Computed values

HSE06 hybrid DFT run on CuBiSCl2 (Cmcm) finished: calculated band gap = 1.7 eV; vs experimental value: band gap = 1.44 eV (polycrystal, optical transmission)
DFT (PBEsol) run on HZO (P2_1/c, monoclinic) (remark: without LO-TO splitting) finished: highest phonon wavenumber at q = 0 (without LO–TO splitting) = 784 cm⁻¹
PET-OMat-S (machine-learned potential) run on MgZn2O3 (Cmc2_1, orthorhombic), uniaxial strain ∥ [010]: -0.8% finished: atomic volume = 12 Å³/atom
DFT (PBE) run on Fe2IrNi5 (I4/mmm) finished: E_f = -0.1 eV atom⁻¹
rigid-ion Morse (force field) run on GeSi2O6 (C2, monoclinic), uniaxial strain ∥ [100]: +2% finished: strain energy = 0.986 meV per atom, longitudinal stress in uniaxial tension (+) or compression (−) = 1.175 GPa
DFT (PBEsol) run on TeMoO6 (P4/mbm, tetragonal), under 15 GPa pressure finished: atomic volume = 12 Å³/atom
DFT-LDA run on L12 Fe3Ga (Pm-3m), +1.5% uniaxial strain along [001] finished: total magnetic moment per atom = 1.7 Bohr magnetons per atom
DFT-LDA run on HfNi12Ga3 (P4/mmm, tetragonal), (001) in-plane biaxial strain of -1% finished: total magnetic moment per atom = 0.0 Bohr magnetons per atom
DFT (PBEsol) run on zircon-type scandium phosphate, (001) in-plane biaxial strain of +1% (remark: without LO-TO splitting) finished: highest phonon wavenumber at q = 0 (without LO–TO splitting) = 1047 cm⁻¹
HSE06@PBE run on CsNaBeF4 (P6_3, hexagonal) finished: calculated minimum direct band gap = 8.636 eV
DFT (PBEsol) run on Sn4S5Se3 (Cm, monoclinic), (001) in-plane biaxial strain of -2.4% finished: calculated band gap = 0.2 eV; vs experimental value: unstrained SnS1.25Se0.75 (alloy, P-3m1): optical gap = 1.71 eV (300 K, piezoreflectance)
DFT (PBEsol) run on Zr3Sn (Fm-3m, cubic) finished: density of states within about 0.2 eV of the Fermi energy = 1.449 states/eV per atom, Fermi velocity averaged over the Fermi surface = 2.309 10⁵ m/s